| Crystal | Symmetry | measured | Method | Result |
|---|---|---|---|---|
| (111̄)-oriented Mg₈Cd₁₅ZnS₂₄ surface | P1, no. 1 | - | DFT-r2SCAN | surface energy 0.49 J/m2 |
| Ac₂Au₂Pb | P4/mbm, no. 127 | - | DFT-r2SCAN | magnetic moment 0.00 μB/atom |
| Na2Cu2ThSe4 | C2/m | - | DFT-r2SCAN | calculated band gap 1.00 eV |
| CsPd₂In₉ | P6/mmm, no. 191 | - | r2SCAN+rVV10 | density 7.41 g/cm³; energy above competing phases 26 meV/atom; cohesive energy 3.12 eV/atom; states at Fermi level 0.27 per eV per atom |
| MnIr4 | I4/m | - | DFT-r2SCAN | density 19.52 g/cm³; energy above competing phases 7 meV/atom; cohesive energy 6.52 eV/atom; states at Fermi level 0.77 per eV per atom |
| hexagonal InGaO₃ | P6₃/mmc, no. 194 | - | G0W0 from r2SCAN (with r2SCAN's spin-orbit coupling added) | calculated excess of the least direct gap over the band gap by G0W0 with spin-orbit coupling 0.30 eV |
| Ba3As4 | Fdd2 | - | r2SCAN+rVV10 | density 5.16 g/cm³; energy above competing phases -26 meV/atom; cohesive energy 3.92 eV/atom |
| SrNiGe3 | I4mm | - | DFT-r2SCAN | calculated band gap 0.00 eV |
| CaTl₂Bi | P4/mmm, no. 123 | - | r2SCAN+rVV10 | mean energy of a set of vacancies 0.77 eV |
| RbCuZrTe3 | Cmcm | - | r2SCAN+rVV10 | formation energy -0.95 eV/atom |
| cubic In₂O₃ | - | - | an optimally tuned hybrid (PBE-based, with a spin-orbit correction) | calculated excess of the least direct gap over the band gap, by the optimally tuned hybrid 0.00 eV |
| (103)-oriented YFe₂B₂ surface | I4/mmm, no. 139 | - | RPBE | adsorption energy of whole N2 in RPBE -0.68 eV |
| YbIn₂ | P6₃/mmc, no. 194 | - | r2SCAN+rVV10 | formation energy -0.59 eV/atom |
| α-LaB₃O₆ | - | volume = 10.53 Å³/atom (diffraction) | r2SCAN+rVV10 | volume 10.4 Å³/atom |
| Ba6IrAu | C2/m | - | DFT-r2SCAN | volume 51.7 Å³/atom |
| Ca₂Cu₂HfS₅ | C2/m, no. 12 | - | r2SCAN+rVV10 | density 4.79 g/cm³; energy above competing phases 7 meV/atom; cohesive energy 5.08 eV/atom |